Calculations on NaNiMoF6 [#146] with r2SCAN+U yield an atomic volume of 13.4 A^3/atom.

Calculations on AgHgSI [#10] with r2SCAN+rVV10 yield an atomic volume of 28.1 A^3/atom. When AgHgSI (Pmma) is measured, the volume is 29.06 Å³/atom (diffraction).

With r2SCAN meta-GGA, we obtain for CdCrSe2 [#8] an atomic volume of 24.1 A^3/atom.

With r2SCAN+rVV10, we obtain for Te6ICl2 [#8] an atomic volume of 33.9 A^3/atom.

With r2SCAN+rVV10, we obtain for BaSr3Nb2Mo2O12 [#81] an atomic volume of 13.1 A^3/atom.

With r2SCAN+U, we obtain for NiCr2SiO6 [P-1] an atomic volume of 9.9 A^3/atom.

With r2SCAN+rVV10, we obtain for yttrium hypocarbide (Y2C) [#227] an atomic volume of 22.8 A^3/atom. When Y2C (R-3m) is measured, the volume is 22.71 Å³/atom (diffraction).

Calculations on CaCd2P2 [#164] with BEEF-vdW yield an atomic volume of 23.1 A^3/atom. When CaCd2P2 (P-3m1) is measured, the volume is 22.28 Å³/atom (diffraction).

Calculations on Mg6O6S [#3] with r2SCAN+rVV10 yield an atomic volume of 10.6 A^3/atom.

With HSE06 hybrid DFT, we obtain for LiAlSiO4 [Pc] an atomic volume of 11.6 A^3/atom. When LiAlSiO4 (Pna21) is measured, the volume is 11.54 Å³/atom (diffraction).

Calculations on wurtzite aluminium phosphide with r2SCAN+rVV10 yield an atomic volume of 20.5 A^3/atom.

Calculations on FeCoNi [#44] with r2SCAN meta-GGA yield an atomic volume of 11.0 A^3/atom.

With r2SCAN meta-GGA, we obtain for NaTcO4 [I-42m] an atomic volume of 14.8 A^3/atom.

With r2SCAN meta-GGA, we obtain for Ba2SrTeO6 [#148] an atomic volume of 15.9 A^3/atom.

Calculations on stillwellite-type LaSiBO5 [#152] with r2SCAN meta-GGA yield an atomic volume of 11.5 A^3/atom. Experiment gives it a volume of 11.43 Å³/atom (diffraction).

With r2SCAN meta-GGA, we obtain for Re2CoRuOs4 [#38] an atomic volume of 13.6 A^3/atom.